Calculated properties

## orthorhombic CdMnTe₂ (Pmm2)
r2SCAN results
remark: not the ground state
largest local spin magnetic moment μ_spin: 4.606 μ_B

## orthorhombic Ga₃AlPAs₃ (Amm2), biaxially strained by +0.75% in the (001) plane
PBEsol results
E_strained − E_unstrained: 0.903 meV/atom
mean biaxial stress (tension positive): 0.867 GPa

## Rb3K3Te2F2 (Fmmm)
PET-MAD-S 1.6 (machine-learned potential) results
mean atomic volume: 31.1 A^3/atom

## trigonal SrMgO₂ (P3₁21)
r²SCAN+D3(BJ)-ATM results
remark: without LO-TO splitting
ω_max(Γ): 668 1/cm

## tetragonal Pd₂CuAu (P4/mmm)
PET-OMat-S (machine-learned potential) results
frequency of the lowest Γ-point optical mode (negative values denote imaginary frequencies): 93.13 1/cm

## orthorhombic GaAl₂P₂Sb (Imm2)
rSCAN results
mean atomic volume: 23.0 A^3/atom

## tetragonal B₅N₂P₂As (I-4m2), P = 2.5 GPa
PET-OMat-S (machine-learned potential) results
remark: without LO-TO splitting
ω_max(Γ): 920 1/cm

## trigonal TaMoS₃Te (P3m1)
rVV10 results
spin polarization near E_F: -15.08 %
polycrystalline shear modulus in the Voigt-Reuss-Hill approximation: 20.29 GPa
modulus of elasticity (Hill average): 52.68 GPa
elastic tensor component C12: 44.50 GPa
elastic tensor component C13: 13.75 GPa
elastic tensor component C33: 58.89 GPa

## beta-cristobalite silicon dioxide (I-42d), +3% shear, axes [110] and [001]
non-SCC DFTB (tight binding) results
E_strained − E_unstrained: 1.009 meV/atom
shear stress: 0.779 GPa

## tetragonal Rh₂IrSb (I4/mmm)
PBEsol results
frequency of the lowest Γ-point optical mode (negative values denote imaginary frequencies): 104.5 1/cm

## rhombohedral ordered Ge₂.₅Si₁.₅C (R3m)
r2SCAN results
electronic DOS in a window of about ±0.2 eV centered on the Fermi energy: 0.093 states/eV per atom
polycrystalline shear modulus in the Voigt-Reuss-Hill approximation: 65.90 GPa
modulus of elasticity (Hill average): 161.7 GPa
elastic tensor component C11: 172.6 GPa
elastic tensor component C12: 54.14 GPa
elastic tensor component C13: 47.38 GPa

## monoclinic Ag₂ZnSnSe₃S (Cm)
evGW0@r²SCAN results
calculated band gap: 0.73 eV

## antiperovskite tetramanganese nitride (Pm-3m), P = 6 GPa
PBEsol results
remark: without LO-TO splitting
ω_max(Γ): 681 1/cm

## rhombohedral trinickel disulfide (R32)
HSE06 results
calculated band gap: 0.00 eV
measured: band gap = 0 eV (a metal, no gap)

## trigonal InBNP (P3m1), P = 2.5 GPa
PET-OMAD-S (machine-learned potential) results
mean atomic volume: 13.5 A^3/atom

## tetragonal CdSiN₂ (I-42d)
SOGGA results
remark: without LO-TO splitting
ω_max(Γ): 901 1/cm